Within HSEsol, LuNaO2 (R-3m) (under 1.5 GPa) is found to have a theoretical minimum vertical band gap of 2.994 eV.
Within PET-OMat-S (machine-learned potential), L10 NiFe ((001) in-plane biaxial strain of -0.75%) is found to have a total energy per atom referenced to zero strain of 0.871 meV atom⁻¹ and a mean in-plane stress σ∥ (positive = tensile) of -1.700 GPa.
Within PBE+D3(BJ), SnPtS4 (P-3m1) ((0001) in-plane biaxial strain of +0.75%) is found to have a perpendicular strain ε⊥ along the (0001) normal of -1.171 %.
MnS (Cmc21) (-1% uniaxial strain along [001]) was studied in DFT-PBEsol, where its maximum site-projected spin moment equals 3.874 μ_B, its total energy per atom referenced to zero strain equals 0.365 meV atom⁻¹ and its longitudinal stress in uniaxial tension (+) or compression (−) equals -0.562 GPa. In the lab, unstrained MnS (α, Fm-3m) shows an ordered moment of 5 μB (for Mn, low temperature, neutron diffraction).
cubic LaAlO3 (Pm-3m) (ε_[111] = -3%, uniaxial) was studied in PET-OMAD-S (machine-learned potential), where its volume equals 10.7 Å³/atom. Experiment gives unstrained LaAlO3 (Pm-3m) a volume of 11.11 Å³/atom (diffraction).
Within DFT-PBEsol, rutile-type WO2 is found to have an elastic modulus C33 of 535.0 GPa, an elastic modulus C44 of 153.9 GPa and a Poisson's ratio (Hill) of 0.287.
In2TeSe (R3m) was studied in DFT-HSE06, where its theoretical minimum vertical band gap equals 0.672 eV.
Within DFT-PBE, Cu2In2O5 (P6_3/mmc) is found to have a net magnetization of 0.22 μB per atom.
Within DFT-PBE, GeSi2N4 (Pm) (+2% biaxial strain in the (001) plane) is found to have an electron band mass of 0.38 m_0.
KYIn2Sb2 (Pmm2) (under 3 GPa) was studied in DFT (LDA) (remark: doubtful), where its density of states within about 0.2 eV of the Fermi energy equals 0.241 states/eV per atom.
Within DFT-PBE, ZrHf2TiS8 (C222) is found to have a d_max from Hf to its first coordination shell of 2.525 angstrom.
Au2InGaO4 (C2/m) was studied in r2SCAN+D3(BJ)-ATM, where its volume equals 13.2 Å³/atom.